RhCu8 (space group I4/mmm), (301) surface by DFT-r2SCAN → work function Φ 4.87 eV
CNTa₆ (11-22) (space group P-31c) by DFT-r2SCAN → work function Φ 4.61 eV
In₄S (310) (space group I4/m) by r²SCAN+rVV10 → work function Φ 4.09 eV
As₂BaFe₂ (103) (space group I4/mmm) by DFT-r2SCAN → work function Φ 3.55 eV; vs experiment: As2BaFe2 (122-type iron arsenide, I4/mmm): work function 1.8 eV ((001) face, photoemission spectroscopy)
AsTeTi (010) (space group Immm) by r²SCAN+D4 → work function Φ 4.96 eV
Ti2CoAl8 (space group P4/mmm), (112) surface, no spin by DFT-r2SCAN → work function Φ 4.31 eV
NaAg4Ga2 (space group P42/mnm), (211) surface by DFT-r2SCAN → work function Φ 4.01 eV
V3S (space group I-42m), (110) surface by DFT-r2SCAN → work function Φ 3.49 eV
Y5Si3H (space group P63/mcm), (10-12) surface by DFT-r2SCAN → work function Φ 3.37 eV
Ge₄Sc₅ (100) (space group Pnma) by DFT-PBEsol → work function Φ 3.64 eV
Bi₈Pd₃Rh (102) (space group P2/m) by r²SCAN+rVV10 → work function Φ 4.34 eV
CaNi₃ (10-11) (space group R-3m) by r²SCAN+rVV10 → work function Φ 2.96 eV
In₄PtSr (112) (space group Cmcm) by DFT-r2SCAN → work function Φ 3.77 eV
AgInTi₄ (103) (space group P4/mmm) by DFT-r2SCAN → work function Φ 4.28 eV
Cu₄Sr₃Zn₄ (107) (space group Immm) by DFT-r2SCAN → work function Φ 3.11 eV
Ge₈Ni₇Pt (20-1) (space group P-1), non-spin-polarized by DFT-r2SCAN → work function Φ 4.87 eV
Cu₂NiZn (221) (space group P4/mmm), non-spin-polarized by DFT-r2SCAN → work function Φ 4.59 eV
Pd4Cu3Al2 (space group I4/mmm), (114) surface by DFT-r2SCAN → work function Φ 4.62 eV
BaGa₄Sr₂ (017) (space group Immm) by DFT-r2SCAN → work function Φ 2.84 eV
CuKMnSe₃ (10-1) (space group P2₁/m) by DFT-r2SCAN → work function Φ 2.60 eV
γ-Ga (space group Cmcm), (001) surface by DFT-r2SCAN → work function Φ 4.25 eV; vs experiment: Ga (Cmce): work function 4.3 eV
Hf2Cd (space group I4/mmm), (105) surface by DFT-r2SCAN → work function Φ 4.07 eV
tetragonal Si₂W (001) (space group I4/mmm) by DFT-r2SCAN → work function Φ 4.60 eV; vs experiment: Si2W (I4/mmm): work function 4.7 eV (approximate mid-value of reported values)
Ni3Cu (space group Pm-3m), (110) surface by DFT-r2SCAN → work function Φ 4.54 eV